Simulation summary

Formula	Space group	System	Method	Remark	Average volume per atom [Å3/atom]	measured
tetragonal WAs	P4/nmm	-	PET-OMAD-S (machine-learned potential)	-	15.4	-
trigonal MgZnSe2	P3m1	uniaxial strain ε = -1% along [0001]	MACE-MPA-0 (machine-learned potential)	-	25.4	-
Ti2PtPd3	Pmm2	-	PBEsol	-	14.8	-
orthorhombic YZrP	Fmmm	-	r2SCAN	-	20.9	-
tetragonal RbK4CuO2Te	P4/mmm	-	r2SCAN+D4	-	29.3	-
Hf2CS	R3m	-	SevenNet-l3i5 (machine-learned potential)	-	15.1	-
orthorhombic ReRh2	Cmcm	-	r2SCAN	-	13.9	-
tetragonal Al2Ir	P4/mmm	-	LDA	-	16.5	-
orthorhombic Hf2Nb2C3N	Pmmm	-	PBEsol	-	11.5	-
trigonal Sn2S2SeTe	P3m1	uniaxial strain ε = -0.5% along [1-100]	HSE06+D3(BJ)	-	24.3	-
IrAl5	Pmmm	-	LDA	-	14.6	-
Ti2WIn	P4/mmm	+3% uniaxial strain along [110]	HSE06	-	17.5	-
tetragonal AuRhIn2	P4/mmm	-	vdW-DF3-opt1	-	17.9	-
tetragonal HfS2	I4/m	-	PET-OMat-S (machine-learned potential)	-	26.4	-
monoclinic Rh3CoGa2	P2/m	-	PBEsol	doubtful: it relaxed to a cell whose proportions differ from the given one's by over 8%	13.0	-
monoclinic Nb10CoRh	C2/m	biaxial ε∥ = -3%, (100) plane	PET-OMat-S (machine-learned potential)	-	16.9	-
triclinic MgGa2Te3Se	P1	-	LDA	-	29.1	-
orthorhombic SrZn2	Cmmm	-	SevenNet-0 (machine-learned potential)	doubtful: the cell's symmetry or starting geometry may have kept it from a lower structure	25.9	SrZn2 (Imma): volume 24.28 Å³/atom (diffraction)
monoclinic CsKAg2O4	C2	biaxial ε∥ = -3%, (001) plane	r2SCAN	-	21.7	-
rhombohedral B5P2As2Sb	R3m	-	r2SCAN	-	13.7	-
tetragonal LiIn2SbTe2	I-4m2	biaxial ε∥ = +1.5%, (110) plane	PBEsol	-	33.5	-
antiperovskite Ca3SnO	Pm-3m	-	HSE06	-	22.5	volume 22.59 Å³/atom (diffraction)
trigonal Hf3ZrS8	P-3m1	-	PET-OMat-S+D3(BJ) (machine-learned potential)	-	21.6	-
Ti3InN	Pm-3m	-	LAK	-	15.2	-
tetragonal NaBTiO4	I-4	-	PBEsol	-	12.7	-
cubic perovskite CsCaBr3	Pm-3m	+0.5% uniaxial strain along [001]	AM05	-	37.4	-
NbMoN	P4/nmm	-	PBEsol	-	12.2	-
BiSb3P4O4	P1	-	MACE-MPA-0+D3(BJ) (machine-learned potential)	-	20.2	-
cubic TiIrCoIn	F-43m	-	PBEsol	-	14.7	-
trigonal Pb3HgS2Te2	P3m1	-	B1WC	-	35.3	-
HfZrSn2O8	Immm	-	r2SCAN	-	12.4	-
orthorhombic KAgCu2Br4	I222	-	HSEsol	-	27.8	-